First-principles data

PET-OMat-S+D3(BJ) (machine-learned potential) gives C6N4 (tetracyanoethylene) (P-43m) an isotropic shear modulus μ (Hill approximation) of 316.1 GPa, a Young's modulus E in the Hill approximation of 696.0 GPa, an E − E(P21/c) of -288.0 meV per atom, a ν_VRH of 0.101, a longitudinal sound speed in the polycrystalline material of 14.69 km s⁻¹ and a vt (polycrystal) of 9.786 km s⁻¹.

HSE06 gives MgMnRu2 (R-3m) a magnetic moment of 0.28 Bohr magnetons per atom.

r2SCAN gives ScPdCu3Ni (R3m) (+1.5% biaxial strain in the (0001) plane) a perpendicular strain ε⊥ along the (0001) normal of -1.280 %.

PET-OMat-S (machine-learned potential) gives Co2Cu3Pt3 (Pm) a lowest optical-branch frequency at the BZ center (negative for an imaginary mode) of 86.68 cm^-1.

r2SCAN predicts that Cr3C2 (chrome carbide) (Cmcm) (+2.4% uniaxial strain along [010]) has a density of electronic states g(E) within roughly 0.2 eV on either side of the Fermi level of 0.662 states/eV per atom, a strain energy of 6.331 meV per atom and a uniaxial normal stress (compression negative) of 9.675 GPa.

r2SCAN predicts that Cd5Zn2Se2Te5 (R3m) (+0.8% uniaxial strain along [0001]) has an average lateral strain of -0.238 %.

LDA+U predicts that CsRbMnF5 (Pmmm) has a maximum local spin moment of 3.733 Bohr magnetons.

rev-vdW-DF2 predicts that Hf2VS6 (R-3) (+1.5% biaxial strain in the (0001) plane) has an a-axis lattice constant of 6.154 Å, a c of 17.05 Å, a volumetric mass density of 5.349 g cm⁻³, an avg. NN distance rNN of 2.446 Å, a d_min(V–first shell) of 2.420 Å and a maximum first-shell bond length around vanadium of 2.420 Å.

LDA predicts that V2MoO6 (P-31m) (+3.6% biaxial strain in the (0001) plane) has a magnetic moment of 0.41 Bohr magnetons per atom.

r2SCAN gives Ag4Au5Pd (P2/m) an avg. NN distance at the Pd site (12 neighbors) of 2.869 Å.

r2SCAN predicts that Hf2CrMn (Fm-3m) has a density of electronic states g(E) within roughly 0.2 eV on either side of the Fermi level of 0.574 states/eV per atom, an average electron speed at the Fermi level of 3.538 10⁵ m/s, a spin polarization ratio near the Fermi energy of -72.78 %, an isotropic shear modulus μ (Hill approximation) of 66.47 GPa, a Young's modulus E in the Hill approximation of 170.8 GPa and an elastic modulus C11 of 233.5 GPa.

rev-vdW-DF2 predicts that HfZrTiSe6 (P312) has an E_form of -1.27 eV atom⁻¹.

GFN1-xTB (tight binding) predicts that Nb8Re (I4/mmm) has a volume per atom of 18.5 Å3/atom.

Experimentally, TiCrP (P-62m) has a volume of 12.96 Å³/atom (diffraction). PET-OMat-S (machine-learned potential) predicts that TiCrP (P-62m) has a volume per atom of 12.8 Å3/atom.

r²SCAN+rVV10 gives Ti2CoPd2Si4 (P-3m1) (+1.6% uniaxial strain along [11-20]) a volume per atom of 15.4 Å3/atom.

MACE-MPA-0 (machine-learned potential) predicts that MoPd2Cu (Fmmm) has an elastic modulus C44 of 100.7 GPa, a highest Gamma-point phonon wavenumber of the calculated cell of 204.4 cm^-1, a ν_VRH of 0.312, a longitudinal sound speed in the polycrystalline material of 5.270 km s⁻¹, a vt (polycrystal) of 2.753 km s⁻¹ and a θD^el of 376.2 K.

HSE06 gives Ti3Ru3GeSi2 (P-62m) (remark: doubtful: it includes the strain energy of another functional's geometry) an E_form of -0.88 eV atom⁻¹.

r2SCAN gives PtNiAl2 (Fm-3m) an E_form of -0.87 eV atom⁻¹.

LDA predicts that Ca4Fe4P4CN3 (I4mm) (remark: doubtful: it includes the strain energy of another functional's geometry) has an E_form of -0.99 eV atom⁻¹.

HSE06 predicts that SrCd3Al2 (P6/mmm) (remark: without LO-TO splitting) has a highest Γ-point phonon frequency of 269 cm^-1.

PBEsol predicts that ordered Cd0.5Zn0.5O (I-42d) has a volume per atom of 13.9 Å3/atom.

GW (G0W0 from HSE06) predicts that KTlO (C2/m) (+0.8% uniaxial strain along [100]) has a calculated band gap of 2.39 eV.

r²SCAN+D3(BJ) gives Cd2Zn3Ga3 (R32) (+2% biaxial strain in the (0001) plane) (remark: doubtful) a density of electronic states g(E) within roughly 0.2 eV on either side of the Fermi level of 0.333 states/eV per atom.

MS-B86bl predicts that ordered Sc0.375Ga0.125Al0.5N (Cm) has an electron effective mass of 0.33 m₀.